Calculated properties

Calculations on S substituting for C in Ti4InAlC2 [P-6m2] (1 in 8) with AM05 yield an average DOS within approximately ±0.4 eV of the Fermi level of 0.426 states/eV per atom. Calculations on AgGaBr4 [C2/m] with DFT (LDA) (remark: doubtful: it includes the strain energy of another functional's geometry) yield an enthalpy of formation of -0.85 eV per atom. With DFT-PBEsol, we obtain for Co substituting for Fe (CoFe) in full-Heusler TiFe2Sn (12.5% Co-doped) (remark: doubtful: the average over energy may be far from the value at the Fermi level itself, and can even change the other way) a spin polarisation in the vicinity of the Fermi level of 11.50 %. Calculations on a 2D slab of NbW2S6 [Cm] (number of layers: 2) with r²SCAN+D3(BJ) yield an energy of cleavage of 0.51 J/m2. With DFT-PBE, we obtain for the Nb3CN2(010) surface [Immm] (slab thickness = 6.6 Å) a workfunction of 3.22 eV. Calculations on Br substituting for Se (next to 3 Mg and 3 Zn) in Mg3ZnSe4 [R-3m] (25% Br) with DFT (LDA) yield a computed max. energy gap near EF of 0.857 eV and a computed energy of the lowest unoccupied state relative to the highest occupied state of 0.000 eV. With DFT-PBEsol, we obtain for the Li2MgTl(110) surface [Fm-3m] (slab thickness = 4.7 Å) an average DOS within approximately ±0.2 eV of the Fermi level of 0.491 states/eV per atom. Calculations on the (010) surface of Ge2STe [Cm] (13.9 Å film) with HSE03 (remark: doubtful: the cells may differ in a second way, such as a distortion that only some of them made, so their differences needn't come from the stated change) yield a computed smallest direct gap of 0.910 eV. Calculations on the TiPdSi2(100) surface [Pmn21] (slab thickness = 5.9 Å) with DFT-PBEsol yield a workfunction of 4.61 eV. With DFT-PBE, we obtain for the rutile-type SiO2(001) surface (slab thickness = 4.0 Å) (remark: doubtful: it includes the strain energy of another functional's geometry) a surface energy per unit area of 2.78 J/m2. Measurements on SiO2 (amorphous) find a mean surface energy of 0.26 J/m² (296 K, total surface energy (enthalpy), heat of solution). With rVV10, we obtain for Bi substituting for Sn (next to 3 S and 3 Se) in PbSn2SSe2 [P3m1] (12.5% Bi) (remark: doubtful: the cells may differ in a second way, such as a distortion that only some of them made, so their differences needn't come from the stated change) a computed max. energy gap near EF of 0.209 eV. With DFT-PBE, we obtain for a 2D slab of HfSTe [P3m1] (number of layers: 2) (remark: doubtful) a workfunction of 4.53 eV. Calculations on Si substituting for P (SiP) in CuAu-ordered Ga2PAs (1/8 substitution) with vdW-DF yield a computed max. energy gap near EF of 1.212 eV and a computed energy of the lowest unoccupied state relative to the highest occupied state of 0.000 eV. In experiments on undoped Ga2PAs (alloy, F-43m), the band gap is 2.0 eV (300 K). Calculations on the GaAlP2(11-20) surface [P3m1] (slab thickness = 5.7 Å) with DFT (LDA) yield an electron affinity of 4.83 eV. With DFT-PBEsol, we obtain for HfTi3C3N [R3m] an average DOS within approximately ±0.4 eV of the Fermi level of 0.187 states/eV per atom. Calculations on Sc5Ga3O12 [R3] with hybrid DFT (HSE06) yield a computed energy gap of 5.64 eV. Calculations on the orthorhombic MnP(001) surface [Pnma] (slab thickness = 8.8 Å) with DFT-PBE yield a magnetic moment per atom of 0.90 Bohr magnetons per atom. Calculations on ZrHfO4 [I-4m2] with DFT-PBEsol yield a cell length a of 3.985 Å and a cell length c of 10.57 Å. With DFT-PBEsol, we obtain for the neutral Si vacancy (VSi) in LaRu2Si2 [I4/mmm] (supercell size: 25 atoms) a mean outward NN displacement Δr around the defect of -0.059 Å and a largest atomic shift in the host crystal of 0.084 Å. With r²SCAN+SOC, we obtain for the (010) surface of PtNiSi2 [Pmc21] (11.7 Å film) (remark: doubtful: it includes the strain energy of another functional's geometry) a surface energy per unit area of 2.21 J/m2. With rigid-ion Morse (force field), we obtain for BaSr2Co3O6 [C2] a modulus of rigidity (Hill average) of 24.55 GPa, a Young's modulus (Voigt–Reuss–Hill average) of 66.06 GPa, a maximum zone-centre vibrational frequency of the computational cell of 663.0 cm-1, an excess enthalpy over a mechanical mixture of P3121 BaCoO2 and P3121 SrCoO2 of -0.519 meV atom⁻¹, a Poisson's ratio (Voigt–Reuss–Hill average) of 0.346 and an isotropic aggregate VP of 4.543 km s⁻¹. With DFT-PBEsol, we obtain for ZrTiSi2 [Pmc21] an atomic volume of 16.0 A^3/atom. With HSEsol, we obtain for the Al6C3SeS2(10-10) surface [P31m] (slab thickness = 5.2 Å) an electron affinity of 3.44 eV. With DFT-PBEsol, we obtain for Cu substituting for Ru (CuRu) (site 2 of 2) in NbRu3 [P4/mmm] (4.17% Cu doping, -1.6% biaxial strain in the (001) plane) a cell length a of 3.788 Å, a cell length c of 3.908 Å, a ⟨dNN⟩ (dopant site, 12-fold coordination) of 2.705 Å and a change in cell volume per atom of -0.351 %.